First-principles data

rigid-ion Morse (force field) predicts that delafossite ScCuO2 [R-3m] (+1.2% uniaxial strain along [0001]) has an atomic volume of 13 Å^3/atom. Measurements on unstrained ScCuO2 (R-3m) find a volume of 12.75 Å³/atom (diffraction).

GGA-PBE predicts that PbSi5N8 [R-3m] (+0.75% biaxial strain in the (0001) plane) has an atomic volume of 10 Å^3/atom.

PBE+D3(BJ) gives monoclinic MoSeTe [P2_1/m] (-0.8% biaxial strain parallel to (001)) an atomic volume of 22 Å^3/atom.

GGA-PBEsol predicts that orthorhombic ZnCd2S2Se [Imm2] (uniaxial strain ε = -3.6% along [010]) has an atomic volume of 24 Å^3/atom.

Tersoff (force field) predicts that monoclinic ordered Ge0.25Si0.75 [P2/m] (+1.6% biaxial strain parallel to (001)) has an atomic volume of 21 Å^3/atom.

MACE-MPA-0 (machine-learned potential) gives orthorhombic Pb3C2Ge [Imm2] an atomic volume of 22 Å^3/atom.

SevenNet-0 (machine-learned potential) gives tetragonal Ge2ZrSiO6 [P4/mmm] an atomic volume of 12 Å^3/atom.

GGA-PBEsol predicts that LuN [Fm-3m] (+1.6% biaxial strain in the (001) plane) has an atomic volume of 13 Å^3/atom. Experiment gives unstrained LuN (Fm-3m) a volume of 13.53 Å³/atom (diffraction).

SevenNet-l3i5 (machine-learned potential) gives orthorhombic Zr2PbSnO6 [Pmm2] (uniaxial strain ε = +1.5% along [010]) an atomic volume of 15 Å^3/atom.

MACE-MPA-0 (machine-learned potential) predicts that tetragonal NiPtScSi2 [I4mm] has an atomic volume of 15 Å^3/atom.

r²SCAN predicts that cubic RuTiBa2O6 [Fm-3m] has an atomic volume of 13 Å^3/atom.

LDA predicts that trigonal ordered Cd0.5Hg0.5Te [P3m1] (-2% biaxial strain parallel to (0001)) has an atomic volume of 33 Å^3/atom.

rev-vdW-DF2 gives PtCuAl4 [P4/mmm] (at 6 GPa) an atomic volume of 16 Å^3/atom.

GGA-PBEsol gives InAlSb2 [P3m1] (+1.5% uniaxial strain along [11-20]) an atomic volume of 32 Å^3/atom.

GGA-PBEsol predicts that CaMnO3 [Pm-3m] (at 7.5 GPa) has an atomic volume of 10 Å^3/atom.

SevenNet-0 (machine-learned potential) predicts that tetragonal ZrNbBa2O6 [P4/mmm] (-3% biaxial strain parallel to (100)) has an atomic volume of 14 Å^3/atom.

r2SCAN+D3(BJ) gives trigonal ordered In0.25Ga0.75Te [P3m1] an atomic volume of 32 Å^3/atom.

EAM (force field) gives rhombohedral AlAg [R-3m] (uniaxial strain ε = +2.4% along [0001]) (remark: doubtful: it relaxed to a cell whose proportions differ from the given one's by over 8%) an atomic volume of 17 Å^3/atom.

SevenNet-0 (machine-learned potential) gives high-temperature hexagonal cesium trichlorocuprate(II) (under 1 GPa pressure) an atomic volume of 26 Å^3/atom. As measured, CsCuCl3 (P6122) at ambient pressure has a volume of 26.94 Å³/atom (diffraction).

Tersoff (force field) predicts that 3C-silicon carbide (+1.5% biaxial strain parallel to (001)) has an atomic volume of 11 Å^3/atom. When unstrained SiC (F-43m) is measured, the volume is 10.35 Å³/atom (diffraction).

MACE-MPA-0 (machine-learned potential) gives tetragonal sodium lanthanum titanate [P4/mmm] an atomic volume of 12 Å^3/atom.

GGA-PBE gives trigonal LiNaSO [P3m1] (under 5 GPa pressure) an atomic volume of 15 Å^3/atom.

GGA-PBEsol gives tetragonal BiPtHo [P4_2/mmc] an atomic volume of 25 Å^3/atom.

GGA-PBEsol predicts that cubic GeTe [Fm-3m] has an atomic volume of 26 Å^3/atom. Measurements on it find a volume of 27.16 Å³/atom (diffraction).